Calculated properties

NbTa3C2N2 [Pmm2]
functional: DFT (r2SCAN)
electron-phonon mass enhancement parameter λ: 0.945
electron mean free path λ (300 K): 2.347 nm

Ag4NaBr5 [I4/mmm]
functional: DFT (PBEsol)
CBM effective mass: 0.20 mₑ

W2IrCo [I4/mmm]
functional: MS-B86bl
mean atomic volume: 13.8 Å³/atom

Bi2CdSrCs2 [P-4m2], constrained to the Cs2SrMgBi2 lattice
functional: hybrid DFT (HSE06)
calculated Eg: 0.65 eV

Ta2O5 [C2/m], under 9 GPa
functional: DFT (LDA)
calculated min. direct gap: 2.049 eV
observed: Ta2O5 (Amm2) at ambient pressure: band gap = 4.0 eV (powder, diffuse reflectance)

BaSr2SnO [P4/mmm]
functional: hybrid DFT (HSE06)
remark: doubtful: it includes the strain energy of another functional's geometry
alloy formation enthalpy from the Pm-3m parent compounds Ba3SnO and Sr3SnO: 23.62 meV per atom

NbRb2CsSe3Te [Cm]
functional: DFT (LDA)
CBM effective mass: 1.31 mₑ

CsRb2Na3Sb2 [R-3m]
functional: vdW-DF3-opt2
mean atomic volume: 42.0 Å³/atom

CoFe4Cr [F-43m]
functional: HSEsol
N(E) within ~0.2 eV of EF: 0.675 states/eV per atom
spin polarisation near the Fermi level: -61.14 %
largest single-site spin moment (m_max): 3.396 μB

Li2TlAsBr6 [R-3], on the lattice of Li2TlSbBr6
functional: DD-r2SCANH
calculated min. direct gap: 4.220 eV

GaAl2PBi2 [Imm2]
functional: DFT (PBEsol)
bulk modulus K: 52 GPa

NbMg2O3 [C2/m]
functional: HSE12
remark: doubtful: a missing or small moment may come from starting with too little spin, or none
N(E) within ~0.4 eV of EF: 0.119 states/eV per atom

Sb3Se2 [R-3m], -3.6% biaxial strain parallel to (0001)
functional: hybrid DFT (HSE06)
calculated Eg: 0.00 eV

HfCu2MgTe4 [I-42m], -2% biaxial strain parallel to (001)
functional: hybrid DFT (HSE06)
calculated min. direct gap: 1.677 eV

Nb3HfS6 [R-3]
functional: mTASK
harmonic average of the effective mass of holes over crystal directions: 6.329 mₑ

InNiY2 [P4/mmm]
functional: MACE-MPA-0 (machine-learned potential)
remark: without LO-TO splitting
highest phonon wavenumber at q = 0 (without LO–TO splitting): 145 cm-1